Simulation summary

| Formula | Symmetry | System | Functional | Remark | Result | experiment |
|---|---|---|---|---|---|---|
| BaTi5O11 | P21/c | neutral Ti vacancy (site 3 of 5), 68-atom cell | DFT-r2SCAN | - | net spin moment of the cell 2 μB; largest spin moment on one atom 0.848 μB | - |
| Cu2ZnSnS4 | P-42m | neutral Cu vacancy, 32-atom cell, from the pure elements | BLYP | - | formation energy 0.8 eV | - |
| potassium hexafluorozirconate(1 1 0) | C2/c, no. 15 | 11.3 Å thick film | HISS | - | ionization energy 9.5 eV | - |
| Sr-Mg compound SrMg₅ | P6/mmm, no. 191 | - | vdW-DF-C09 | doubtful: it includes the strain energy of another functional's geometry | formation energy -0.1 eV per atom | - |
| IrRh2Al3 | P4/mmm | (101) surface, 11.3 Å film | r2SCAN+SOC | - | density of states within about 0.2 eV of the Fermi level 0.269 states/eV per atom | - |
| cesium zinc silicide (Cs₂ZnSi) | Cmcm, no. 63 | - | DFT-PBEsol | - | hole mass (harmonic mean over directions) 0.462 m_e; shear modulus (Hill average) 4.34 GPa; Young's modulus (Hill average) 11.87 GPa; Poisson's ratio (Hill average) 0.367; longitudinal speed of sound in a polycrystal 2.234 km/s | - |
| calcium orthogermanate | Fddd, no. 70 | - | PBEsol0 | - | volume 14 Å³ per atom | Ca2GeO4 (Pnma): volume 14.46 Å³/atom (295 K, diffraction) |
| scandium tantalate(1 0 0) | Pmn2₁, no. 31 | 5.9 Å thick film | DFT-HSE06 | - | calculated band gap 5.8 eV | - |
| YZrGe | I4/mmm | - | MACE-MPA-0 (machine-learned potential) | without LO-TO splitting | highest zone-center phonon 178 cm⁻¹ | - |
| hafnium tantalum carbide (HfTa₅C₆) | P3̄m1, no. 164 | - | HSE03 | - | density of states within about 0.4 eV of the Fermi level 0.263 states/eV per atom | - |
| ordered CdGeAs₁.₅P₀.₅ | C2, no. 5 | - | DFT (LDA) | - | calculated band gap 0.0 eV | - |
| scandium molybdenum arsenide (Sc₆MoAs₂) | P6̄2m, no. 189 | Mn replacing Sc (Mn_Sc) (12-fold site), on 1 of 18 sublattice sites | DFT-PBEsol | - | density of states within about 0.4 eV of the Fermi level 0.828 states/eV per atom; spin polarisation near the Fermi level 0.88 %; net spin moment of the cell 2.951 μB; largest spin moment on one atom 2.893 μB | - |
| strontium zinc phosphide (SrZn₂P₂) | P3̄m1, no. 164 | neutral Zn vacancy defect (Vac_Zn), relative to the pure elements, supercell of 30 atoms | PET-MAD-S 1.6 (machine-learned potential) | - | formation energy 2.5 eV | - |
| Hf-Zr-Ni compound Hf₂ZrNi | P4/mmm, no. 123 | (1 1 0)-oriented surface, 4.5 Å thick film | DFT (LDA) | - | density of states within about 0.2 eV of the Fermi level 1.138 states/eV per atom | - |
| Hf-Nb-Rh-Zn compound Hf₇NbRh₂Zn₂ | P4mm, no. 99 | intermediate pair | DFT-PBEsol | doubtful | interaction energy of the pair (negative for attraction) 0.008 eV | - |
| V5MnSi2 | P-4m2 | neutral V vacancy (site 2 of 2), 32-atom cell, from the pure elements | DFT-HSE06 | doubtful: it includes the strain energy of another functional's geometry | formation energy 3.4 eV | - |
| yttrium scandium indium nitride (YSc₄InN₆) | Pm, no. 6 | Pb replacing Sc (Pb_Sc) (site 2 of 4), on 1 of 16 sublattice sites | OFR2 | - | substitution energy 6.7 eV | - |
| Pt2Al | Pnma | - | EAM (force field) | doubtful: it relaxed to a cell whose proportions differ from the given one's by over 8% | bulk modulus 227 GPa | - |
| ordered Zr₀.₅Ti₀.₅Se₂ | P2/m, no. 10 | Rh replacing Zr (Rh_Zr), on 1 of 4 sublattice sites | HSE06+D3(BJ) | - | density of states within about 0.4 eV of the Fermi level 0.186 states/eV per atom | - |
| C40 tantalum disilicide | - | Na replacing Si (Na_Si), 16.7% Na doping | HISS | - | density of states within about 0.4 eV of the Fermi level 0.330 states/eV per atom | - |
| In₃PAs₂ | P3m1, no. 156 | neutral As vacancy defect (Vac_As) (site 1 of 4), relative to the pure elements, supercell of 48 atoms | DFT-PBEsol | - | formation energy 2.3 eV | - |
| ordered Cd₀.₈Hg₀.₂Te(0 1 0) | Cm, no. 8 | 4.6 Å thick film | DFT-PBEsol | - | surface energy 0.2 J/m² | - |
| monoclinic wolframite-type copper tungstate(0 1 0) | - | 11.0 Å thick film | DFT-HSE06 | not the ground state | ionization energy 9.1 eV | - |
| 1T-SiTe2 | P-3m1 | - | rSCAN | - | density of states within about 0.4 eV of the Fermi level 0.393 states/eV per atom | - |